{"compound": "Ni2Al5", "space_group": "C2/m", "method": "PET-OMat-S (machine-learned potential)", "volume [Å³ per atom]": 14}
{"compound": "WC-type MoN", "space_group": "P-6m2", "method": "PBEsol", "volume [Å³ per atom]": 10, "lab value": "MoN (P63mc): volume 10.01 Å³/atom (diffraction)"}
{"compound": "Ta3Mn3Sn2", "space_group": "P-6m2", "method": "PET-OMat-S (machine-learned potential)", "volume [Å³ per atom]": 17}
{"compound": "In6As5P", "space_group": "Cm", "method": "PET-OMat-S (machine-learned potential)", "volume [Å³ per atom]": 29}
{"compound": "zinc-blende GaP", "space_group": "F-43m", "method": "PBE", "volume [Å³ per atom]": 21, "lab value": "volume 20.24 Å³/atom (diffraction)"}
{"compound": "WSiC2", "space_group": "P63mc", "method": "PBE", "volume [Å³ per atom]": 12}
{"compound": "SiGeO4", "space_group": "C2221", "method": "MACE-MPA-0 (machine-learned potential)", "volume [Å³ per atom]": 16}
{"compound": "O4SeZn", "space_group": "P2/c, #13", "method": "PBE", "volume [Å³ per atom]": 11}
{"compound": "fcc Ir", "space_group": "Fm-3m, #225", "method": "PBEsol", "volume [Å³ per atom]": 14, "lab value": "volume 14.15 Å³/atom (diffraction)"}
{"compound": "AsAuCu2Se4", "space_group": "P-42m, #111", "method": "PBE+D4", "volume [Å³ per atom]": 23}
{"compound": "CGeSn2", "space_group": "P-4m2, #115", "method": "PET-OMAD-S (machine-learned potential)", "volume [Å³ per atom]": 22}
{"compound": "Al5Ga3Te3Se3S2", "space_group": "Pm", "method": "PBE+D3(BJ)", "volume [Å³ per atom]": 26}
{"compound": "Pd-Au compound Pd5Au3", "space_group": "I4/mmm, #139", "method": "EAM (force field)", "volume [Å³ per atom]": 16}
{"compound": "ordered Ga0.5Al0.5N", "space_group": "Cm, #8", "method": "PBE", "volume [Å³ per atom]": 11}
{"compound": "ordered CaTe0.25Se0.75", "space_group": "Pm-3m, #221", "method": "PBEsol", "volume [Å³ per atom]": 27}
{"compound": "ordered Ga0.5Al0.5As0.25P0.75", "space_group": "Pm, #6", "method": "WC", "volume [Å³ per atom]": 21}
{"compound": "Hg2MgS2Se", "space_group": "I-4m2", "method": "PBEsol", "volume [Å³ per atom]": 26}
{"compound": "ordered Hf1.5Zr0.5N", "space_group": "Amm2, #38", "method": "SevenNet-0 (machine-learned potential)", "volume [Å³ per atom]": 16}
{"compound": "TiNbMo2", "space_group": "Imm2", "method": "LDA", "volume [Å³ per atom]": 16}
{"compound": "rock salt MgSe", "space_group": "Fm-3m, #225", "method": "LDA", "volume [Å³ per atom]": 20}
{"compound": "ordered Sc0.6Ga0.4N", "space_group": "I4/mmm, #139", "method": "PBE", "volume [Å³ per atom]": 11}
{"compound": "Ge2SeSnTe2", "space_group": "P3m1, #156", "method": "LDA", "volume [Å³ per atom]": 26}
{"compound": "CuAu-ordered GaAs0.5P0.5", "method": "MACE-MPA-0 (machine-learned potential)", "volume [Å³ per atom]": 22}
{"compound": "zinc-blende HgSe", "space_group": "F-43m", "method": "PBE", "volume [Å³ per atom]": 31, "lab value": "volume 28.07 Å³/atom (diffraction)"}
{"compound": "F4GePb", "space_group": "P2_1, #4", "method": "r²SCAN+rVV10", "remark": "doubtful: it relaxed to a cell whose proportions differ from the given one's by over 8%", "volume [Å³ per atom]": 15}
{"compound": "PdPt2Ni12", "space_group": "C2/m", "method": "MACE-MPA-0 (machine-learned potential)", "volume [Å³ per atom]": 12}
{"compound": "ZrSe2 (zirconium selenide)", "space_group": "P6_3/mmc, #194", "method": "PBE+D3(BJ)", "volume [Å³ per atom]": 24}
{"compound": "Y2O2Se", "space_group": "P-3m1", "method": "PET-OMAD-S (machine-learned potential)", "volume [Å³ per atom]": 17}
{"compound": "Ba2Ca2Li3MgZn4", "space_group": "Pm", "method": "SevenNet-0 (machine-learned potential)", "volume [Å³ per atom]": 26}
{"compound": "GeSnO4", "space_group": "Cmmm", "method": "PBE", "volume [Å³ per atom]": 11}
{"compound": "MoSTe", "space_group": "R3m", "method": "PET-OMAD-S+D3(BJ) (machine-learned potential)", "volume [Å³ per atom]": 19}
{"compound": "Al3GaN3P", "space_group": "P3m1, #156", "method": "PBE", "volume [Å³ per atom]": 13}